DFT (PBEsol) run on AgAu₂Cu (Cmmm, no. 65) finished: formation enthalpy = -0.01 eV atom⁻¹
r2SCAN meta-GGA run on La2IrCuC (P4/mmm) finished: volumetric mass density = 8.289 g/cc, nearest-neighbor distance averaged over all atoms = 2.493 Å, a = 5.333 Å, cell length c = 3.843 Å, average distance from the Ir site to its 2 nearest neighbors = 1.921 Å
r2SCAN meta-GGA run on Pd₂Zr (Fddd, no. 70) finished: λ = 0.167, average distance an electron travels between collisions at room temperature = 17.09 nm
r²SCAN+rVV10 run on CdMgS₃Zn (P6₃mc, no. 186) finished: computed lowest direct bandgap = 2.278 eV
r²SCAN+rVV10 run on Ge2SSe2Te (P3m1) finished: formation enthalpy = -0.11 eV atom⁻¹
r2SCAN meta-GGA run on Ge₃MoSiTi (C2, no. 5) finished: volume = 15.1 A^3/atom
MACE-MPA-0 (machine-learned potential) run on CuIr₂Y₃ (P4/mmm, no. 123) finished: volume = 20.6 A^3/atom
DFT (PBEsol) run on copper aluminum diselenide (P4₂/m, no. 84) finished: formation enthalpy = -0.48 eV atom⁻¹
DFT (PBEsol) run on Cu₂Hf₂Ta₃Zr (I4mm, no. 107) (remark: doubtful: it relaxed to a cell whose proportions differ from the given one's by over 8%) finished: formation enthalpy = 0.11 eV atom⁻¹
DFT (PBEsol) run on Al₂Co₃W (P4/mmm, no. 123), -1.5% (001) biaxial strain finished: density of states N(E) averaged over approximately E_F ± 0.2 eV = 0.464 states/eV per atom, strain energy = 6.586 meV per atom, average in-plane stress (σ_xx + σ_yy)/2 (tensile > 0) = -5.989 GPa
r2SCAN meta-GGA run on CSn₇ (Pmm2, no. 25) finished: formation enthalpy = 0.38 eV atom⁻¹
PET-OMat-S (machine-learned potential) run on ordered CsNa₀.₅Li₀.₅Te₀.₂₅Se₀.₇₅ (Fmm2, no. 42), at 1.5 GPa finished: volume = 31.8 A^3/atom
PET-OMat-S+D3(BJ) (machine-learned potential) run on C₄CuN₃ (Ima2, no. 46) finished: volume = 14.1 A^3/atom
evGW0@r²SCAN run on Ga₂S₂Se (I4₁md, no. 109) finished: computed E_g = 4.17 eV
r2SCAN meta-GGA run on NbRh₂ (Fd3̄m, no. 227) finished: density of states N(E) averaged over approximately E_F ± 0.2 eV = 1.398 states/eV per atom
r2SCAN meta-GGA run on AgHfNb (P4/nmm, no. 129) (remark: without LO-TO splitting) finished: highest phonon wavenumber at q = 0 (without LO–TO splitting) = 232 cm^-1
DFT (PBEsol) run on ordered NaLiZnSe₁.₅S₀.₅ (Cm, no. 8) finished: reciprocal of the direction-averaged inverse hole effective mass = 0.531 mₑ, arithmetic mean of the Voigt and Reuss shear moduli = 20.94 GPa, E_Hill = 52.92 GPa, highest phonon frequency at q = 0 for the cell used in the calculation = 429.1 cm^-1, ΔH_mix relative to NaLiZnSe₂ (P3m1) and NaLiZnS₂ (P3m1) = 16.58 meV per atom, isotropic Poisson ratio (VRH) = 0.263
r2SCAN meta-GGA run on Mg5SeTe4 (I-4m2), -1% biaxial strain in the (001) plane finished: strain along the (001) plane normal = 1.360 %
DFT (PBEsol) run on CoNiSc₃Zn (I4/mmm, no. 139) finished: bulk modulus = 107 GPa
DFT-LDA run on CsLiNaSb (R3m, no. 160) finished: volume = 35.1 A^3/atom
DFT-LDA run on FeCoSi2 (P4/mmm) finished: net magnetization = 0.16 μB per atom
HSEsol run on indium phosphide (P4₂/mnm, no. 136) finished: computed lowest direct bandgap = 1.392 eV [experiment: InP (cubic (-43m), F-43m): band gap 1.35 eV]
r2SCAN meta-GGA run on C₂CuRb (P4₂/mmc, no. 131) finished: formation enthalpy = 0.17 eV atom⁻¹
DFT (PBEsol) run on N₂OTaY (Pmc2₁, no. 26) finished: volume = 12.4 A^3/atom
HSE06 hybrid DFT run on H₆Rb₂Sn (P3̄m1, no. 164) finished: computed E_g = 2.11 eV
r2SCAN meta-GGA run on Al₂InN₃ (P3m1, no. 156), -1.5% uniaxial deformation along [0001] finished: computed lowest direct bandgap = 1.727 eV
DFT (PBEsol) run on AuCu₂La₃Pt₆ (C2/m, no. 12) (remark: doubtful: the cell and its end members may not have kept one structure) finished: ΔH_mix relative to LaPt₂Au (P4/mmm) and LaPt₂Cu (P4/mmm) = 3.804 meV per atom
r²SCAN+D3(BJ) run on Cl₃Sn (C2/m, no. 12), at 8 GPa (remark: doubtful: the cells may differ in a second way, such as a distortion that only some of them made, so their differences needn't come from the stated change) finished: volume = 22.4 A^3/atom
DFT (PBEsol) run on ordered In₀.₅Al₀.₅Sb (P4̄m2, no. 115), -1% (001) biaxial strain finished: volume = 31.3 A^3/atom
r2SCAN meta-GGA run on AlAuNiTi (F4̄3m, no. 216) finished: computed E_g = 0.00 eV
r2SCAN meta-GGA run on hafnium(IV) nitride (R3̄m, no. 166) finished: computed lowest direct bandgap = 1.906 eV [experiment: Hf3N4 (I-43d): band gap 2.05 eV (soft X-ray absorption and emission spectroscopy)]
HSE06 hybrid DFT run on ZnAu (P-3m1), 3 + 3 superlattice finished: density of states N(E) averaged over approximately E_F ± 0.4 eV = 0.230 states/eV per atom